Computed values

ordered Cd0.75Zn0.25S (P-43m)
functional: DFT (PBEsol)
remark: doubtful
ε(0): 9.7

zirconium platinum germanide ZrPtGe2 (Pmn2_1), (010) in-plane biaxial strain of +2.4%
functional: PET-MAD-S 1.6 (machine-learned potential)
average volume per atom: 18.3 Å³/atom

zirconium tin sulfide ZrSnS4 (C2/m)
functional: DFT (PBE)
remark: doubtful: it includes the strain energy of another functional's geometry
ΔHf: -0.91 eV atom⁻¹

hafnium sulfide Hf2S (P6_3/mmc), (11-20) in-plane biaxial strain of -0.75%
functional: DFT (PBE)
average volume per atom: 19.3 Å³/atom

B2 RuAl (Pm-3m), (111)-plane biaxial strain: +2%, cell clamped out of plane
functional: DFT (PBEsol)
remark: without LO-TO splitting
maximum zone-center phonon frequency (no LO-TO splitting): 315 cm^-1

InAlSb2 (R3m)
functional: DFT (PBE)
unit-cell parameter a: 4.545 Å
cell parameter along the c axis: 22.28 Å
density: 4.815 g/cm³
mean NN distance: 2.740 Å
shortest center-to-vertex distance in the Al coordination polyhedron: 2.692 Å
largest Al–ligand distance in the first coordination shell: 2.751 Å

chromium hafnium fluoride CrHfF6 (Fm-3m)
functional: SevenNet-l3i5 (machine-learned potential)
average volume per atom: 17.6 Å³/atom

TiNbCu3 (I4mm)
functional: DFT-LDA
net spin moment: 0.00 μB per atom

zinc-blende ZnS (F-43m), +1.2% biaxial strain in the (001) plane
functional: PET-OMat-S+D3(BJ) (machine-learned potential)
average volume per atom: 19.6 Å³/atom
measured: unstrained ZnS (F-43m): volume = 19.78 Å³/atom (diffraction)

ordered Ta0.5Nb0.5Ru3 (P4/mmm), -0.75% uniaxial strain parallel to [100]
functional: DFT (PBEsol)
average volume per atom: 14.3 Å³/atom

hafnium tin oxide HfSn3O8 (Pmmm), lattice fixed to that of HfZr3O8
functional: DFT (PBE)
calculated band-gap energy: 0.83 eV

strontium vanadium bismuth oxide Sr4V2BiO9 (Cm)
functional: PBE+U
ΔHf: -2.77 eV atom⁻¹

niobium zirconium nitride NbZr5N6 (C2/m)
functional: PET-MAD-S 1.6 (machine-learned potential)
remark: without LO-TO splitting
maximum zone-center phonon frequency (no LO-TO splitting): 506 cm^-1

yttrium gold nickel oxide Y2AuNiO6 (P2_1/c)
functional: r2SCAN meta-GGA
net spin moment: 0.10 μB per atom

Si4CSn3 (Pm), +0.8% uniaxial strain parallel to [100]
functional: DFT (PBEsol)
calculated band-gap energy: 0.00 eV

rock-salt MgSe
functional: PET-OMAD-S (machine-learned potential)
average volume per atom: 20.2 Å³/atom

strontium calcium niobium oxide SrCaNb2O6 (Fm-3m)
functional: DFT (PBEsol)
density: 5.315 g/cm³
mean NN distance: 2.165 Å
unit-cell parameter a: 7.999 Å
Nb-site bond length averaged over the 6 nearest neighbours: 2.000 Å

W3Ge2Si4 (Fmm2)
functional: DFT (PBEsol)
average volume per atom: 13.9 Å³/atom

Zr2Ge2TeO (P4mm), at a pressure of 5 GPa
functional: DFT (PBE)
average volume per atom: 18.1 Å³/atom

intermetallic Ti2WMoAl12 (I4/mmm)
functional: PET-MAD-S 1.6 (machine-learned potential)
Voigt–Reuss–Hill shear modulus: 88.93 GPa
Hill-averaged Young's modulus: 212.4 GPa
C11: 292.1 GPa
C12: 25.07 GPa
C13: 37.74 GPa
C33: 256.7 GPa

Cd3MnAs2I2 (P3m1), +1% uniaxial strain along [1-100]
functional: DFT (PBE)
remark: doubtful
density of states within about 0.2 eV of the Fermi energy: 0.072 states/eV per atom
spin polarization ratio near the Fermi energy: -36.23 %

Pd4GeSi3 (Pm), +3.6% biaxial strain in the (001) plane
functional: DFT (PBEsol)
density of states within about 0.2 eV of the Fermi energy: 0.237 states/eV per atom
E_strained − E_unstrained: 24.84 meV atom⁻¹
mean in-plane stress σ∥ (positive = tensile): 7.039 GPa

BiSb3Te6, nanosheet
functional: HSE06@PBE
electron affinity: 4.03 eV

SrCuOS (Pm), -1% uniaxial strain parallel to [100]
functional: MACE-MPA-0 (machine-learned potential)
average volume per atom: 18.0 Å³/atom

NiN6H12O4 (C2/m), +1.2% uniaxial strain along [010]
functional: rev-vdW-DF2
remark: doubtful
electron band mass: 5.51 m_0

aluminum sulfide Al2S3 (R-3c)
functional: DFT (PBEsol)
unit-cell parameter a: 6.030 Å
cell parameter along the c axis: 16.32 Å
density: 2.911 g/cm³
mean NN distance: 2.373 Å
measured: density = 2.36 g/cm³ (γ)

ordered Sn0.5Si0.5O2 (P-3m1)
functional: DFT (PBE)
harmonic mean of the directional hole effective masses: 2.440 m_0
Voigt–Reuss–Hill shear modulus: 24.14 GPa
Hill-averaged Young's modulus: 66.91 GPa
C11: 126.4 GPa
C12: 69.09 GPa
C13: 75.17 GPa

Al4PAs2Sb (Pmm2)
functional: PBE+D3
calculated band-gap energy: 0.95 eV

ordered Ge1.5Si1.5N4 (R3), -3.6% uniaxial strain parallel to [0001]
functional: DFT (PBEsol)
average volume per atom: 10.2 Å³/atom

cesium potassium manganese oxide Cs4K2Mn2O5 (C2/m)
functional: PBE+U
largest local spin magnetic moment μ_spin: 4.420 μ_B

tantalum tungsten oxide Ta3WO8 (P2/m)
functional: r2SCAN meta-GGA
density of states within about 0.4 eV of the Fermi energy: 0.339 states/eV per atom

indium gallium aluminum antimonide InGaAl2Sb4 (Cm)
functional: PET-OMat-S (machine-learned potential)
average volume per atom: 31.6 Å³/atom